compound  space group  system  method  remark  magnetic moment per atom [μB per atom]  experimental value
L10 iron platinum  -  at 4 GPa  PBEsol+SOC  -  1.56  FePt (P4/mmm) at ambient pressure: net moment = 1.7 μB/atom
CeMnCuGe2  I-4m2  -  GGA-PBEsol  doubtful  0.73  -
orthorhombic MnBAsO  Pmc2₁, No. 26  -  TM  -  0.00  -
monoclinic FeCo₂Ni₂Pt  Cm, No. 8  -  r2SCAN meta-GGA  -  1.42  -
Ba3HfMn2O9  P-3m1  -  PBEsol+U  -  0.00  -
orthorhombic FeCoSi  Pnma, No. 62  +2.4% biaxial strain in the (010) plane, other dimensions held  r2SCAN meta-GGA  -  1.01  -
W2Ir3Co3  P-6m2  +0.75% biaxial strain in the (11-20) plane  GGA-PBEsol  -  0.18  -
orthorhombic Hf₂FeCoNi₂GaAl  Pmm2, No. 25  on the lattice of Ti2FeCoNi2GaAl  r2SCAN meta-GGA  -  0.37  -
cubic Mn₄FeRu₃Ni₄Ga₄  P-43m, No. 215  +1.5% uniaxial strain along [111]  AM05  -  1.01  -
tetragonal W₂MnPtNi₂  P4mm, No. 99  +1.6% biaxial strain in the (100) plane  GGA-PBEsol  -  0.00  -
rhombohedral BaReF₆  R-3, No. 148  -  HSE06 hybrid DFT  -  0.38  -
hexagonal CaCo₅  P6/mmm, No. 191  +3.6% shear strain between [11-20] and [1-100]  MGGAC  doubtful: the cells may be in different spin or electronic states, so their differences needn't come from the stated change  1.42  -
cubic V₂Si₂O₇  Fd-3m, No. 227  -  optB88-vdW  -  0.36  -
cubic Mn₃Sn  Fm-3m, No. 225  -  HSE06 hybrid DFT  not the ground state  3.00  -
EuAuBi  P63/mmc  -  r2SCAN meta-GGA  -  2.33  -
monoclinic CoPtAl₂  P2₁, No. 4  +1.5% uniaxial strain along [100], other dimensions held  GGA-PBEsol  -  0.17  -
Fe4Ni3  I4/mmm  -2.4% uniaxial strain along [001]  r2SCAN meta-GGA  -  1.88  -
tetragonal Fe₅Sn  P4/mmm, No. 123  -  HSE06 hybrid DFT  -  2.47  -
tetragonal Fe₂ZnAl  I4/mmm, No. 139  spins ferromagnetic  BEEF-vdW  -  1.02  -
tetragonal Na₂MnSnTe₄  P-4, No. 81  -  HSE06 hybrid DFT  -  0.00  -
TiRuFe2  P4/mmm  -  GGA-PBEsol  not the ground state  0.95  -
rutile vanadium dioxide  -  +3.38% shear strain between [110] and [001]  MS-B86bl  -  0.33  -
monoclinic Sc₂V₂O₇  C2/m, No. 12  spins alternating (110) planes  GGA-PBEsol  -  0.00  -
monoclinic Ca₂IrGaO₆  C2/m, No. 12  +0.75% biaxial strain in the (010) plane  r2SCAN meta-GGA  -  0.20  -